Computed values

| formula | symmetry | case | observed | functional | result |
|---|---|---|---|---|---|
| Sn2GePb | P3m1 | - | - | PBE+SOC | enthalpy of formation 0.2 eV atom⁻¹ |
| TeGeO4 | Cmmm | - | - | DFT (PBEsol) | calculated direct band gap 1.626 eV |
| RbYHf2O6 | P4/mmm | - | - | MACE-MPA-0 (machine-learned potential) | enthalpy of formation -3.3 eV atom⁻¹ |
| Eu2AuAsP | Cmc2_1 | - | - | PBE+U | lattice constant a 4.099 angstrom; unit-cell edge length b 18.17 angstrom; lattice constant c 7.121 angstrom |
| PtIrAgCu | P3m1 | - | - | DFT-LDA | D(E) averaged from about 0.2 eV below to about 0.2 eV above E_F 1.196 states/eV per atom; mean Fermi speed 2.863 10⁵ m/s; highest spin moment of any atom 0.000 μ_B |
| delta-molybdenum mononitride | P6_3mc | (0001) in-plane biaxial strain of +2% | unstrained MoN (hexagonal, ordered, P63mc): band gap 0 eV (a metal, no gap) | DFT-LDA | calculated band-gap energy 0.0 eV |
| wurtzite indium antimonide | - | uniaxial [1-100] strain of -1.5% | - | DFT (PBEsol) | energy difference ΔE with respect to the unstrained lattice 1.269 meV atom⁻¹; uniaxial stress (tension positive) -0.819 GPa |
| VW2Si6 | Fmmm | - | - | optB86b-vdW | D(E) averaged from about 0.2 eV below to about 0.2 eV above E_F 0.320 states/eV per atom |
| Ca3BN3 | P4/mmm | uniaxial [100] strain of +0.75% | - | DFT (PBEsol) | energy difference ΔE with respect to the unstrained lattice 0.346 meV atom⁻¹; uniaxial stress (tension positive) 1.160 GPa |
| Fe2Ni | I4/mmm | - | - | r2SCAN meta-GGA | net magnetization 2.0 μB/atom |
| titanium dioxide | Pnma | ε_biax = -4.5% in the (001) plane, all other strains zero | unstrained TiO2 (anatase, I41/amd): band gap 3.14 eV (powder, single-beam photoacoustic spectroscopy) | DFT (PBEsol) | calculated band-gap energy 3.1 eV |
| Ti2NbGe6 | C222 | - | - | PET-OMat-S (machine-learned potential) | V/N 16 Å³/atom |
| Sc8P3I3 | C2/m | -1% uniaxial strain along [001] | - | DFT (PBE) | lattice constant a 25.68 angstrom; unit-cell edge length b 3.756 angstrom; lattice constant c 7.002 angstrom; theoretical density 4.175 g/cm^3; average distance from each atom to its closest neighbor 2.696 angstrom; shortest center-to-vertex distance in the Sc coordination polyhedron 2.586 angstrom |
| cobalt monosilicide | Fm-3m | - | - | rSCAN | D(E) averaged from about 0.2 eV below to about 0.2 eV above E_F 0.685 states/eV per atom; mean Fermi speed 4.711 10⁵ m/s |
| ZnTiPt2 | Fm-3m | - | - | r2SCAN meta-GGA | lattice constant a 6.208 angstrom; theoretical density 13.97 g/cm^3; average distance from each atom to its closest neighbor 2.688 angstrom |
| ZrNbNi2Ge2 | Pm | - | - | DFT (PBE) | lattice constant a 6.470 angstrom; unit-cell edge length b 3.816 angstrom; lattice constant c 11.03 angstrom; β (conventional cell) 90.40 deg |